Calculated properties

LiSb3O4Cl2 (space group Amm2), (110) slab, 5.6 Å thick layer
functional: r2SCAN
remark: doubtful: the cell's symmetry or starting geometry may have kept it from a lower structure
surface energy: 0.42 J/m²

ZrSe2 (space group Pca21), (100) slab, 6.7 Å thick layer
functional: HSE06@PBE
ionization energy: 4.70 eV
measured: ZrSe2 (P-3m1): ionisation energy 6.12 eV (single crystal, (001) face, photoemission)

SiSn (space group Pmm2), neutral Si vacancy (site 3 of 6), 24-atom cell
functional: r2SCAN
largest shift of a host atom: 2.333 Å

Ba2HfZrF12 (space group C222)
functional: r2SCAN
remark: doubtful
hole mass (harmonic mean over directions): 1.881 m_e

ScInAl2N4 (space group P3m1), (11-20) slab, 6.6 Å thick layer
functional: r2SCAN
calculated band gap: 1.92 eV

Mn3Co (space group P63/mmc), (0001) slab, 7.8 Å thick layer
functional: PET-OMat-S (machine-learned potential)
surface energy: 2.65 J/m²

BaCrO4 (space group I41/amd)
functional: PBEsol
remark: doubtful
hole mass (harmonic mean over directions): 5.868 m_e

TiSiC2 (space group P-4m2), (100) slab, 14.3 Å thick layer
functional: MS-PBEl
electron affinity: 3.54 eV